Calculated properties

Calculations on C14 ScFe₂ [P6₃/mmc] with PBE yield a volume of 14.0 Å^3/atom. Experiment gives ScFe2 (Fd-3m) a volume of 14.53 Å³/atom (diffraction). Calculations on chalcopyrite CuGaTe2 [I-42d] with r2SCAN+D4 yield an isotropic shear modulus of 28.5 GPa, a Young's modulus (isotropic average) of 73.3 GPa, an isotropic Poisson ratio ν of 0.285, an elastic stiffness coefficient c11 of 81.4 GPa, an elastic stiffness coefficient c12 of 44.7 GPa and an elastic stiffness coefficient c13 of 44.7 GPa. As measured, CuGaTe2 (I-42d) has a Young's modulus of 60.4 GPa (chalcopyrite, ultrasound). With vdW-DF2, we obtain for δ′-LiAl3 [Pm-3m] a formation enthalpy of -0.15 eV per atom. Calculations on CaV₂O₆ [C2/m] (on the r2SCAN structure) with HSE06 with spin-orbit coupling yield a calculated band gap of 4.51 eV. Calculations on chalcopyrite CuInSe₂ with MS2 yield an isotropic shear modulus of 22.1 GPa, a Young's modulus (isotropic average) of 59.2 GPa, an isotropic Poisson ratio ν of 0.337, an elastic stiffness coefficient c11 of 77.7 GPa, an elastic stiffness coefficient c12 of 51.5 GPa and an elastic stiffness coefficient c13 of 51.8 GPa. As measured, it has a shear modulus of 21.81 GPa (polycrystal, 295 K, from pulse-echo speeds of sound), a Young's modulus of 68.8 GPa (chalcopyrite, ultrasound) and a Poisson's ratio of 0.35 (polycrystal, 295 K, from pulse-echo speeds of sound). Calculations on rutile GeO2 [P42/mnm] with revPBE, Reuss's bound, as under hydrostatic pressure yield a B_0 of 177 GPa. When it is measured, the bulk modulus is 265 GPa (rutile, single crystal, isothermal, K' assumed 4, diamond anvil cell XRD). With PBEsol, we obtain for Fe₂(SeO₃)₃ [P6₃/m] a volume of 14.2 Å^3/atom. Experiment gives it a volume of 14.04 Å³/atom (293 K, diffraction). With BEEF-vdW, we obtain for orthorhombic I a lattice constant a of 8.283 Å, a cell parameter along the b axis of 4.867 Å and a lattice constant c of 9.913 Å. When I (Cmce) is measured, a = 4.78, c = 9.77 Å (on the paper's own axes). With PBE, we obtain for C14 Laves phase NbFe₂ [P6₃/mmc] a formation enthalpy of -0.15 eV per atom. In the lab, it shows a formation enthalpy of -11.1 kcal/mol (298 K). With r2SCAN0, we obtain for Be₂SiO₄ [R3̄] a formation enthalpy of -3.08 eV per atom. As measured, Be2SiO4 (R-3) has a formation enthalpy of -2117 kJ/mol (298 K). Calculations on GdVO₄ [I4₁/amd] with HSEsol yield a lattice constant a of 7.159 Å and a lattice constant c of 6.274 Å. When it is measured, a = 7.218, c = 6.356 Å (zircon, X-ray powder diffraction). With PBE, we obtain for Td-WTe₂ a volume of 29.5 Å^3/atom. Calculations on 1T-ZrSe₂ with vdW-DF3-opt2 yield a volume of 24.9 Å^3/atom. With r²SCAN, we obtain for cubic NiS₂ a volume of 15.4 Å^3/atom. Experimentally, it has a volume of 15.24 Å³/atom (135 K, diffraction). With optB88-vdW, we obtain for weissbergite (TlSbS₂) a volume of 27.7 Å^3/atom. In the lab, it shows a volume of 26.66 Å³/atom (diffraction). Calculations on La3S4 [I-43d] with PBE yield a lattice constant a of 8.744 Å. As measured, La3S4 (I-43d) has a = 8.72 Å. Calculations on A15 V3Ir [Pm-3n] with PBE0 yield a volume of 13.2 Å^3/atom. Measurements on it find a volume of 13.70 Å³/atom (diffraction). With rev-vdW-DF2, we obtain for beta-CdTeO₃ [Pnma] a formation enthalpy of -1.21 eV per atom. When CdTeO3 (amorphous) is measured, the formation enthalpy is -618 kJ/mol. With revPBE+D3, we obtain for YAuGe [P63mc] a volume of 20.1 Å^3/atom. Measurements on it find a volume of 20.52 Å³/atom (diffraction). With PBE+U, we obtain for CoNb₂O₆ [Pbcn] a net spin moment of 0.33 Bohr magnetons per atom. Calculations on Ti₂GeC MAX phase with HSE06+D3 yield a B_0 of 194 GPa. As measured, Ti2GeC (P63/mmc) has a bulk modulus of 211 GPa (MAX phase). Calculations on trippkeite (CuAs₂O₄) with r2SCAN0 yield an elastic stiffness coefficient c33 of 189 GPa, an elastic stiffness coefficient c44 of 22.3 GPa and an elastic stiffness coefficient c66 of 28.6 GPa. Calculations on Bi₂O₂Se [I4/mmm] with r2SCAN+D4 yield a formation enthalpy of -1.10 eV per atom. Measurements on Bi2O2Se (I4/mmm) find a formation enthalpy of -0.907 eV per atom (give or take 0.035, at 298 K, from decomposition pressures). With PBEsol, we obtain for MgO [Fm-3m] (on the r2SCAN structure) (remark: on the structure from r²SCAN, of the electrons alone, at long wavelengths) an optical index n of 1.80 and a birefringence of 0.000. Experiment gives it a refractive index of 1.71 (infrared, 1-5 um). Calculations on fluorite ThO₂ with HSE06, corrected for spin-orbit coupling yield a calculated band gap of 6.11 eV. As measured, it has a band gap of 5.75 eV. Calculations on wurtzite AlN with MS2 yield an isotropic shear modulus of 128 GPa, a Young's modulus (isotropic average) of 320 GPa, an isotropic Poisson ratio ν of 0.246, an elastic stiffness coefficient c11 of 402 GPa, an elastic stiffness coefficient c12 of 139 GPa and an elastic stiffness coefficient c13 of 107 GPa. When it is measured, the shear modulus is 130 GPa, the Young's modulus is 320 GPa (ceramic, hot isostatically pressed), the Poisson's ratio is 0.24 (ceramic, substrate material), the C11 is 410 GPa, the C12 is 140 GPa (hexagonal, single crystal, extracted by fitting measured SAW data, surface acoustic wave velocities) and the C13 is 98.9 GPa (single crystal, 300 K). With revPBE, we obtain for K₂Si₂O₅ [Cc] (remark: it relaxed far from the starting structure) a lattice constant a of 17.059 Å, a cell parameter along the b axis of 11.566 Å, a lattice constant c of 10.261 Å and an angle between the a and c axes of 116.67 °. With PBE, we obtain for delafossite CoPdO2 [R-3m] a volume of 10.5 Å^3/atom. Calculations on K₃Cu₃Th₂S₇ [Cmcm] with BEEF-vdW yield a formation enthalpy of -1.37 eV per atom. With optB86b-vdW, we obtain for alpha-WB [I4₁/amd] an isotropic shear modulus of 204 GPa, a Young's modulus (isotropic average) of 512 GPa, an isotropic Poisson ratio ν of 0.257, an elastic stiffness coefficient c11 of 565 GPa, an elastic stiffness coefficient c12 of 244 GPa and an elastic stiffness coefficient c13 of 238 GPa. When WB (β, orthorhombic Bf CrB-type, Cmcm) is measured, the Young's modulus is 608 GPa. With LAK, we obtain for rock-salt MgS [Fm-3m] a long-wavelength transverse optical (TO) phonon frequency of 222 cm-1. Experimentally, it has a zone-centre TO phonon of 237 cm⁻¹ (NaCl type). With rev-vdW-DF2, we obtain for ThCr2Si2-type BaPd₂As₂ [I4/mmm] a lattice constant a of 4.509 Å and a lattice constant c of 10.427 Å. When it is measured, a = 4.489, c = 10.322 Å (ThCr2Si2-type tetragonal, single crystal, 300 K, powder X-ray diffraction).